compound & symmetry & case & observed & functional & remark & result \\
\hline
Ag1 Al2 V1 & P4/mmm, #123 & - & - & GGA-PBEsol & - & mean density of states in a window of roughly ±0.2 eV centred on E$_F$ 0.408 states/eV per atom; mean Fermi velocity ⟨v$_F$⟩ 4.142 10⁵ m/s; G$_{Hill}$ 57.30 GPa; modulus of elasticity (Hill average) 149.9 GPa; elastic stiffness c11 273.6 GPa; elastic stiffness c12 35.50 GPa \\
Ba1 I1 S1 & C2/m, #12 & - & - & HSE06 & - & lattice parameter along the a axis 8.083 Å; b-axis lattice constant 6.271 Å; c-axis lattice parameter 8.891 Å; crystallographic density D$_x$ 4.378 g/cm3; nearest-neighbor distance averaged over all atoms 2.906 Å; angle between the a and c axes of the conventional cell 94.07 deg \\
CuAu-ordered CuInS2 & P-4m2 & - & CuInS2 (I-42d): volume = 21.20 Å³/atom (diffraction) & PET-MAD-S 1.6 (machine-learned potential) & - & atomic volume 21.2 A^3/atom \\
Zr3Au2In & P4/mmm & W substituting for Zr (next to 4 Au, 4 In and 4 Zr), 1 in 12 & - & r²SCAN+SOC & doubtful: it includes the strain energy of another functional's geometry & energy of substitution 2.37 eV \\
BaTiO$_3$ (BTO) & C222$_1$, #20 & - & BaTiO3 (P4mm): formation enthalpy = -1659.8 kJ/mol, or -3.4405 eV/atom (298 K) & vdW-DF-C09 & doubtful: it includes the strain energy of another functional's geometry & ΔE$_f$ -3.49 eV atom⁻¹ \\
Co1 Ga8 Tb2 & P4/mmm, #123 & germanium substituting for gallium (site 2 of 3), Ge doping level: 6.25% & - & r²SCAN & not the ground state & mean density of states in a window of roughly ±0.4 eV centred on E$_F$ 0.492 states/eV per atom; degree of spin polarisation around E$_F$ -33.18 %; total magnetic moment per cell 23.66 Bohr magnetons; highest spin moment of any atom 6.031 Bohr magnetons \\
ZrCuAl & P-62m & (10-10) surface, 5.7 Å film & - & GGA-PBEsol & - & electron work function 3.62 eV \\
Hg1 Mg1 S2 Se2 Zn2 & Cm, #8 & - & - & r²SCAN & - & average electron effective mass 0.15 m_0 \\
Ag1 Al1 S1 Te1 & Cc, #9 & - & - & GGA-PBEsol & doubtful & static k value 10.0 \\
Mo2 S8 Ti1 W1 & Pmm2, #25 & - & - & HISS & - & mean density of states in a window of roughly ±0.4 eV centred on E$_F$ 0.139 states/eV per atom \\
Be1 Cd4 Te5 (100) surface & Imm2, #44 & 4.4 Å thick & - & r²SCAN+D3(BJ)+SOC & doubtful: it includes the strain energy of another functional's geometry & surface energy per unit area 0.32 J/m^2 \\
WRu3Ge4 & R3 & neutral Ru-on-W antisite, 32-atom cell, from the pure elements & - & HSE06 & doubtful: it includes the strain energy of another functional's geometry & formation enthalpy -1.44 eV \\
Zr3SnO8 & I-42m & - & - & mBEEF & - & computed bandgap 4.28 eV \\
As8 Ge1 Hg4 Si1 Sn2 & Amm2, #38 & - & - & GGA-PBEsol & - & ΔE$_f$ 0.05 eV atom⁻¹ \\
Ba2 Bi2 Zn1 (100) surface & Cmc2$_1$, #36 & 4.9 Å thick & - & EV93 & - & electron affinity (EA) 1.68 eV \\
VCoGe & Pnma & (100) surface, 6.0 Å film & - & HSE06 & - & electron work function 3.51 eV \\
PaP2 & P4/nmm & neutral P vacancy (8-fold site), 24-atom cell, P-rich & - & GGA-PBEsol & - & formation enthalpy 1.85 eV \\
Al2 Hf1 Mg1 & P4/mmm, #123 & neutral magnesium-on-hafnium antisite, 32-atom supercell & - & HSE03 & - & mean density of states in a window of roughly ±0.4 eV centred on E$_F$ 0.298 states/eV per atom \\
Hf3 Se8 Ta1 & P$\bar{3}$m1, #164 & neutral interstitial tantalum, 36-atom host supercell, chemical potentials taken from the elemental phases & - & MACE-MPA-0 (machine-learned potential) & doubtful: it includes the strain energy of another functional's geometry & formation enthalpy 0.76 eV \\
Ga3 In3 Se1 Te5 & Cm, #8 & - & - & rVV10 & - & bulk modulus K 25 GPa \\
Cr1 La2 O6 (001) surface & C2/c, #15 & 8.0 Å thick & - & HSE06 & - & nearest-neighbor distance averaged over all atoms 1.913 Å; height difference between the highest and lowest nuclei in the film 6.913 Å; min. internuclear distance 1.606 Å \\
Cd2 Hg2 S1 Te3 & Cm, #8 & - & - & Stillinger-Weber (force field) & - & atomic volume 31.4 A^3/atom \\
rhombohedral BFO & - & - & - & rMS-RPBEl & - & computed largest E$_g$ near the Fermi energy 1.592 eV; computed E$_{LUMO}$ − E$_{HOMO}$ 1.592 eV \\
C2 Ta1 Ti3 & R$\bar{3}$m, #166 & neutral carbon vacancy (next to 2 Ta and 4 Ti), 24-atom host supercell, chemical potentials taken from the elemental phases & - & PET-OMat-S (machine-learned potential) & - & formation enthalpy 2.69 eV \\